m-ZrO₂ (ε_[010] = +2%, uniaxial) was studied in SevenNet-l3i5+D3(BJ) (machine-learned potential), where its volume equals 12.0 Å³/atom. As measured, unstrained ZrO2 (P21/c) has a volume of 11.74 Å³/atom (diffraction).

Within LDA, TaWCo₆ in P6̄m2 is found to have a volume of 11.1 Å³/atom.

Within r2SCAN, LiBr in Pm3̄m is found to have an energy relative to the rocksalt structure of 291.5 meV/atom.

MgCdS₂ in R3̄m (biaxial ε_∥ = +0.75%, (0001) plane) was studied in PBE, where its hole mass (harmonic mean over directions) equals 0.692 m_e, its energy relative to the unstrained cell equals 0.798 meV/atom and its mean in-plane stress, positive in tension equals 1.030 GPa.

Within LDA, MnCoPt3Ni3 in P-4m2 (-2.25% biaxial strain in the (001) plane, other dimensions held) is found to have a mean distance to the nearest neighbour of 2.500 Å, a shortest distance from Co to its first shell of neighbours of 2.503 Å and a longest distance from Co to its first shell of neighbours of 2.612 Å.

Within Stillinger-Weber (force field), R8 Si in R3̄ (ε_[0001] = +0.5%, uniaxial) is found to have a volume of 18.0 Å³/atom. In the lab, unstrained Si (Fd-3m) shows a volume of 20.02 Å³/atom (diffraction).

Within LDA, IrPt₂NiSi₂ in R3̄m is found to have a volume of 14.5 Å³/atom.

Mo in Fm3̄m was studied in r2SCAN, where its volume equals 15.9 Å³/atom. Experiment gives Mo (Im-3m) a volume of 15.59 Å³/atom (diffraction).

MgCd2CuO4 in R3m was studied in PBEsol, where its volume equals 13.7 Å³/atom.

Within GFN1-xTB (tight binding), Al₄PAs₃ in Amm2 (shear strain of +3.6% between the [001] and [010] directions) (remark: without LO-TO splitting) is found to have a highest zone-center phonon of 398 cm-1.

Bi₂Sc₂Se₃Te₃ in Cm (at a pressure of 1.5 GPa) was studied in LDA, where its computed band gap equals 0.19 eV.

BaMg₂P₂ in P3̄m1 was studied in PBEsol, where its volume equals 24.5 Å³/atom.

LiTaO₃ in P4/mbm was studied in HSE06@PBE, where its computed band gap equals 4.22 eV. Measurements on LiTaO3 (R3c) find a band gap of 4.5 eV (UV absorption edge).

LaScO₃ in C2/m (biaxial ε_∥ = -0.5%, (100) plane) was studied in r2SCAN, where its hole mass (harmonic mean over directions) equals 1.689 m_e, its energy relative to the unstrained cell equals 0.593 meV/atom and its mean in-plane stress, positive in tension equals -1.013 GPa.

Within PBE, hcp Au in P63/mmc is found to have a density of states within about 0.2 eV of the Fermi level of 0.296 states/eV per atom and a mean Fermi velocity of 13.02 10⁵ m/s.

RbAsF₆ in R3̄ (-2.4% uniaxial deformation along [0001], cell otherwise fixed) was studied in PBE (remark: doubtful), where its hole mass (harmonic mean over directions) equals 6.121 m_e.

In3AsSb2 in Imm2 was studied in PBEsol, where its shear modulus (Hill average) equals 22.26 GPa, its Young's modulus (Hill average) equals 57.57 GPa, its Poisson's ratio (Hill average) equals 0.293, its Vickers hardness (empirical estimate) equals 3.361 GPa, its longitudinal speed of sound in a polycrystal equals 3.667 km/s and its transverse speed of sound in a polycrystal equals 1.983 km/s.

TaNbMo₂As₄ in Pm (biaxial ε_∥ = -1.2%, (001) plane) was studied in PET-OMat-S (machine-learned potential), where its volume equals 17.1 Å³/atom.

TaW4CN4 in P-6m2 (+1% biaxial strain in the (0001) plane) was studied in PBE, where its energy relative to the unstrained cell equals 4.379 meV/atom and its mean in-plane stress, positive in tension equals 6.604 GPa.

Within GFN1-xTB (tight binding), InAlP₂ in P4̄m2 (ε_[001] = -2%, uniaxial) is found to have a volume of 23.6 Å³/atom.

Within PBE+U, double perovskite MgGd₂IrO₆ is found to have a computed gap between filled and empty bands at the mesh's k-points, which can be wider than the band gap (0 if under 0.1 eV) of 0.00 eV.

Cr₆Cu₂CN in Fm3̄m (biaxial ε_∥ = +3.6%, (111) plane) was studied in PBE, where its volume equals 11.3 Å³/atom.

Within LDA, CrN in I4/mmm (biaxial ε_∥ = +2.4%, (001) plane) is found to have a magnetic moment of 0.00 μB/atom.

Within MACE-MPA-0 (machine-learned potential), Pt5InAs in P4/mmm (+1% biaxial strain in the (100) plane) is found to have an energy relative to the unstrained cell of 1.856 meV/atom and a mean in-plane stress, positive in tension of 1.734 GPa.

CoCu in P3m1 (biaxial ε_∥ = +0.75%, (0001) plane) was studied in MACE-MPA-0 (machine-learned potential), where its energy relative to the unstrained cell equals 1.441 meV/atom and its mean in-plane stress, positive in tension equals 2.647 GPa.

Sc2GaN3 in I4/mmm (-1.2% uniaxial strain along [001]) was studied in PBEsol, where its lattice constant a equals 3.137 Å, its lattice constant c equals 12.99 Å, its density equals 5.236 g/cm³, its mean distance to the nearest neighbour equals 2.126 Å, its shortest distance from N to its first shell of neighbours equals 2.124 Å and its longest distance from N to its first shell of neighbours equals 2.246 Å.

wurtzite GaAs was studied in GFN1-xTB (tight binding), where its bulk modulus equals 56 GPa. Measurements on GaAs (cubic, F-43m) find a bulk modulus of 75 GPa.

WMo in Cmmm (biaxial ε_∥ = -1.5%, (010) plane) was studied in PBE, where its volume equals 15.7 Å³/atom.

Within PBEsol, Bi2O3 in Fdd2 (-1% biaxial strain in the (010) plane) is found to have an energy relative to the unstrained cell of 1.098 meV/atom and a mean in-plane stress, positive in tension of -0.973 GPa.

Within LDA, RuCoPdSi₆ in Imm2 (remark: doubtful: it includes the strain energy of another functional's geometry) is found to have a formation energy of -0.43 eV/atom.

Ga₄PN₃ in P4̄3m (with the lattice vectors of Al₄PN₃) was studied in PET-OMAD-S (machine-learned potential), where its shear modulus (Hill average) equals 77.61 GPa, its Young's modulus (Hill average) equals 203.6 GPa, its elastic constant C11 equals 247.7 GPa, its elastic constant C12 equals 146.0 GPa, its elastic constant C44 equals 103.0 GPa and its Poisson's ratio (Hill average) equals 0.311.

Within PBE+SOC, a sheet of GeTe2 (remark: doubtful) is found to have a work function of 4.28 eV.